Simulation summary

VScSi2 (Pmn21, #31), (100) slab, 5.4 Å film | WC | calculated band gap: 0.00 eV
In4Sb3As (P-43m, #215), point defect Hg_In, 1 in 16 | PBE+rVV10L (remark: doubtful: it includes the strain energy of another functional's geometry) | substitutional energy: 0.66 eV
TiZrSi2 (P21/m, #11) | DFT (PBEsol) | unit-cell parameter a: 5.140 angstrom | cell length b: 3.696 angstrom | lattice constant c: 6.737 angstrom | theoretical density: 5.068 g/cm^3 | average nearest-neighbor distance ⟨dNN⟩: 2.529 angstrom | β (conventional cell): 91.25 °
NiSnO2, sheet | DFT (PBE) | VBM depth below vacuum: 4.14 eV
HfBaTe3 (Pnma, #62), (100) slab, 16.1 Å film | DFT (PBEsol) | surface energy: 0.43 J/m^2
Lu2O3 (lutetium(III) oxide) (P-3m1, #164) | SevenNet-l3i5 (machine-learned potential) | V/N: 12.7 Å^3/atom; vs experimental value: Lu2O3 (I213): volume 14.02 Å³/atom (diffraction)
GeSi9 (R3m, #160), point defect Al_Si (site 4 of 9), 1 in 36 | HSEsol | calculated widest gap in the density of states around EF: 0.803 eV | calculated E_LUMO − E_HOMO: 0.000 eV
ZnMgO2 (P-6m2, #187), point defect N_O (next to 3 Mg and 2 Zn), 1 in 16 | DFT (PBE) | substitutional energy: 5.20 eV
GaBSb2 (R3m, #160), (11-20) slab, 6.0 Å film | r2SCAN meta-GGA | VBM depth below vacuum: 4.16 eV
graphite (C) (P63/mmc), sheet, 3 layers | DFT-LDA (remark: doubtful) | work function Φ: 4.45 eV; vs experimental value: C (graphene, P63/mmc): work function 4.5 eV (monolayer, UPS)
Na2LiSn (P63/mmc) | DFT-LDA | electronic density of states near the Fermi level (within about 0.2 eV): 0.751 states/eV per atom | isotropic shear modulus μ (Hill approximation): 9.11 GPa | VRH-averaged elastic modulus E: 24.00 GPa | elastic stiffness constant C11: 33.59 GPa | elastic stiffness constant C12: 19.41 GPa | elastic stiffness constant C13: 13.44 GPa
PbAl2GeI2, two-dimensional structure | DFT-LDA (remark: doubtful) | work function Φ: 4.28 eV